Computed values

InAlO3 in Cm / SevenNet-l3i5+D3(BJ) (machine-learned potential) / average volume per atom: 11 Å3/atom
vanadium niobium nitride VNb3N4 in No. 166 / PBE / lattice parameter a: 3.076 Å / length of lattice vector c: 30.15 Å / D_calc: 7.776 g cm⁻³ / ⟨d_NN⟩: 2.164 Å / shortest V–X distance (X in the first shell): 2.108 Å / first-shell V bond distance (max.): 2.108 Å
purple gold (AuAl2), at 3 GPa / rSCAN / near-Fermi-level density of states (DOS, window half-width ≈ 0.2 eV): 0.285 states/eV per atom / average Fermi velocity: 11.39 10⁵ m/s
ordered Ge0.25Sn0.75S1.25Se0.75 in No. 6, +1.6% biaxial strain in the (001) plane / PET-MAD-S 1.6+D3(BJ) (machine-learned potential) / average volume per atom: 24 Å3/atom
Te2MoO9 in No. 123 / revPBE / theoretical E_g: 0.0 eV
SnSiO4 in P21/c, at 2 GPa / HSE06@PBE / theoretical lowest direct bandgap: 4.075 eV
calcium manganese rhodium oxide Ca3MnRhO6 in No. 15 / PBE+U / lattice parameter a: 9.144 Å / unit cell dimension b: 9.227 Å / length of lattice vector c: 6.433 Å / angle between the a and c axes of the conventional cell: 91.50 °
tantalum pentoxide in No. 25, +0.8% biaxial strain in the (001) plane / LDA / electron effective mass: 0.55 m₀
tin lead oxide SnPbO2 in No. 36 / rev-vdW-DF2 / electron effective mass: 0.28 m₀
indium aluminum antimonide In6AlSb7 in No. 8 / PET-OMat-S (machine-learned potential) / lowest zone-centre optic mode frequency (negative when imaginary): 32.04 cm^-1
A15 Nb3Sb / LDA / lowest zone-centre optic mode frequency (negative when imaginary): 114.5 cm^-1
antimony in No. 141 / PBEsol+D3 / near-Fermi-level density of states (DOS, window half-width ≈ 0.2 eV): 0.534 states/eV per atom / average Fermi velocity: 14.01 10⁵ m/s
ordered Si0.5Ge0.5 in No. 187 / PBEsol (remark: without LO-TO splitting) / highest Γ-point phonon frequency: 463 cm^-1; vs experimental value: Si0.5Ge0.5 (diamond-type random alloy, Fd-3m): highest zone-centre phonon = 490 cm⁻¹ (film, 300 K, Raman scattering)
Li2FeO2F in No. 164 / PBE+U / average volume per atom: 9 Å3/atom
hafnium ruthenium nitride Hf2Ru5N7 in No. 12 / r2SCAN / average volume per atom: 10 Å3/atom
Al-Zn compound Al3Zn in No. 221 / PBEsol / D_calc: 3.848 g cm⁻³ / ⟨d_NN⟩: 2.816 Å / lattice parameter a: 3.982 Å / average distance from the Al site to its 12 nearest neighbors: 2.816 Å
4H-silicon carbide, -1.5% biaxial strain in the (0001) plane / PBE / elastic strain energy: 8.899 meV atom⁻¹ / average of the two in-plane principal stresses (tension taken as positive): -9.262 GPa
MnCoSb2As2 in No. 6 / PBE / lattice parameter a: 5.485 Å / unit cell dimension b: 3.270 Å / length of lattice vector c: 6.284 Å / D_calc: 7.475 g cm⁻³ / ⟨d_NN⟩: 2.443 Å / angle between the a and c axes of the conventional cell: 90.14 °
ordered Mg0.5Cd0.25Zn0.25O in No. 156, -2% biaxial strain in the (11-20) plane / HSE06@PBE / theoretical lowest direct bandgap: 2.411 eV
manganese cobalt sulfide Mn3Co3S8 in No. 166 / BLYP / net spin moment: 0.4 μ_B/atom
Bi2STe2 in No. 160 / revPBE+D3(BJ) / electron effective mass: 0.13 m₀
TaNb7C4N4 in C2 / PBEsol / near-Fermi-level density of states (DOS, window half-width ≈ 0.4 eV): 0.518 states/eV per atom
hafnium niobium nitride HfNbN2 in No. 123, on the lattice of HfZrN2 / PBEsol / ⟨d_NN⟩: 2.260 Å / average distance from the Nb site to its 6 nearest neighbors: 2.261 Å
ordered Cd0.5Zn0.5Ga2O4 in No. 216, at 10 GPa / GFN1-xTB (tight binding) (remark: doubtful: the cell isn't fully relaxed) / average volume per atom: 11 Å3/atom
klockmannite copper(II) selenide in No. 194 / r2SCAN / near-Fermi-level density of states (DOS, window half-width ≈ 0.4 eV): 0.330 states/eV per atom
cubic PbTiO3 in Pm-3m / LDA (remark: doubtful: it includes the strain energy of another functional's geometry) / formation enthalpy: -2.6 eV/atom; vs experimental value: PbTiO3 (macedonite, P4mm): formation enthalpy = -2.4847 eV/atom (298.15 K)
B4N3P in Cm, -1.5% biaxial strain in the (001) plane / PBE / hole effective mass (harmonic mean over directions): 0.342 m₀ / elastic strain energy: 6.943 meV atom⁻¹ / average of the two in-plane principal stresses (tension taken as positive): -10.27 GPa
AlB6N4P3 in No. 8 / PET-MAD-S 1.6 (machine-learned potential) (remark: doubtful: it relaxed to a cell whose proportions differ from the given one's by over 8%) / Voigt–Reuss–Hill shear modulus: 108.8 GPa / Hill Young's modulus E_H: 250.6 GPa / ν_VRH: 0.151 / longitudinal acoustic velocity (polycrystalline average): 9.304 km s⁻¹ / polycrystalline shear wave velocity: 5.964 km s⁻¹ / Debye temperature Θ_D from the average sound velocity: 926.4 K
ordered Mg0.5Zn0.5O in No. 166 / PBE / theoretical E_g: 2.1 eV; vs experimental value: Mg0.5Zn0.5O (alloy): band gap = 4.5 eV (film, metastable solid solution)
Sn2LiAg3H4 in C2 / PBE / near-Fermi-level density of states (DOS, window half-width ≈ 0.2 eV): 0.206 states/eV per atom
Hf3Zn in Pmm2 / PBE (remark: doubtful: it includes the strain energy of another functional's geometry) / formation enthalpy: 0.0 eV/atom
HfTaO4 in Cmmm / PBE / D_calc: 9.451 g cm⁻³ / ⟨d_NN⟩: 2.062 Å / lattice parameter a: 6.837 Å / unit cell dimension b: 6.972 Å / length of lattice vector c: 3.122 Å / min. NN distance for Ta: 2.037 Å